AM05 gives Pb$_{2}$Cd$_{2}$S$_{3}$Te [#160] a hole effective mass (harmonic mean over directions) of 0.902 mₑ.
HSE06 predicts that HgBe7S5Se3 [P3m1] has a calculated direct band gap of 2.126 eV and a hole effective mass (harmonic mean over directions) of 0.713 mₑ.
HSE06 gives HfMo$_{5}$Ge$_{2}$ [#115] a lowest q = 0 optical phonon frequency ν$_{opt}$ (minus sign if imaginary) of 135.6 cm⁻¹.
evGW0@r2SCAN predicts that B$_{4}$CO$_{4}$ [#82] has a calculated direct band gap of 8.360 eV.
PBEsol predicts that CdIn$_{4}$P$_{4}$S [#160] has a lowest q = 0 optical phonon frequency ν$_{opt}$ (minus sign if imaginary) of 35.67 cm⁻¹.
MS2 predicts that HfTi2Os3Al6 [Imm2] has a calculated direct band gap of 0.150 eV.
PBEsol predicts that Mg5SSeTe3 [R3m, no. 160] (under uniaxial strain of +1.6% in the [0001] direction) has a lowest q = 0 optical phonon frequency ν$_{opt}$ (minus sign if imaginary) of 25.99 cm⁻¹, an orientationally averaged electronic relative permittivity ε$_{r}$,∞ of 5.285, a polarization-averaged long-wavelength refractive index of 2.299 and a refractive index difference n$_{e}$ − n$_{o}$ of -0.005.
r2SCAN+D3(BJ) gives SrO [#194] (starting from the P63/mmc structure) an energy relative to the rock-salt phase of 104.6 meV/atom.
TASK predicts that HgPtCl$_{6}$ [#12] (+3% axial strain along [001] at fixed cross-section) has a calculated direct band gap of 1.893 eV.
rigid-ion Morse (force field) gives TiSnO$_{4}$ [#119] (+4.5% biaxial strain parallel to (001)) an elastic strain energy of 47.30 meV/atom and an average in-plane normal stress (+ tensile, − compressive) of 12.81 GPa.
r2SCAN predicts that TaNbCu3Al3 [P4mm] (under biaxial strain of -1.5% in the (001) plane) has a lowest q = 0 optical phonon frequency ν$_{opt}$ (minus sign if imaginary) of 113.5 cm⁻¹.
HSE06 predicts that Al$_{3}$PAs$_{2}$ [#119] (remark: without LO-TO splitting) has a highest phonon wavenumber at q = 0 (without LO–TO splitting) of 438 cm⁻¹.
r2SCAN predicts that In5PAs4 [I-4m2] (-1.2% biaxial strain in the (001) plane) has an elastic strain energy of 2.097 meV/atom and an average in-plane normal stress (+ tensile, − compressive) of -1.016 GPa.
PBEsol predicts that HfTi2Cu3 [P-3m1] has an enthalpy of formation of -0.06 eV atom⁻¹.
PBEsol gives Ti$_{2}$NbTa$_{3}$N$_{6}$ [#146] (remark: without LO-TO splitting) a highest phonon wavenumber at q = 0 (without LO–TO splitting) of 590 cm⁻¹.
PBEsol gives Ru2Ga3 [I4/mmm] a C$_{44}$ of 63.78 GPa, a Poisson's ratio (Voigt–Reuss–Hill average) of 0.331, a polycrystalline longitudinal sound velocity of 5.377 km s⁻¹, an aggregate shear-wave velocity V$_{S}$ of 2.701 km s⁻¹ and a Debye temperature (elastic) of 377.3 K.
rVV10 predicts that Sn$_{4}$TiS$_{4}$Se$_{6}$ [#156] (+0.75% biaxial strain parallel to (0001)) has a calculated bandgap energy of 0.20 eV.
r2SCAN gives zinc-blende CdS [F-43m] an atomic volume of 25.4 Å³ per atom. Experiment gives it a volume of 24.81 Å³/atom (diffraction).
PET-MAD-S 1.6 (machine-learned potential) predicts that Ti$_{3}$MoGe$_{2}$ [#123] has an atomic volume of 15.7 Å³ per atom.
PBEsol gives In$_{2}$Ga$_{2}$Al$_{3}$N$_{7}$ [#160] a lowest q = 0 optical phonon frequency ν$_{opt}$ (minus sign if imaginary) of 53.10 cm⁻¹.
PBEsol predicts that TiZnSb [#129] has an enthalpy of formation of -0.18 eV atom⁻¹.
PET-OMAD-S (machine-learned potential) predicts that monoclinic Ga$_{2}$Se$_{3}$ (remark: without LO-TO splitting) has a highest phonon wavenumber at q = 0 (without LO–TO splitting) of 280 cm⁻¹.
PBEsol predicts that Pt$_{2}$AuCu [#123] has a resistivity ρ at 300 K of 6.1 μΩ·cm.
PBEsol gives Cd$_{5}$ZnSSe$_{5}$ [#146] (+1% biaxial strain in (0001), no Poisson relaxation) a lowest q = 0 optical phonon frequency ν$_{opt}$ (minus sign if imaginary) of 37.69 cm⁻¹.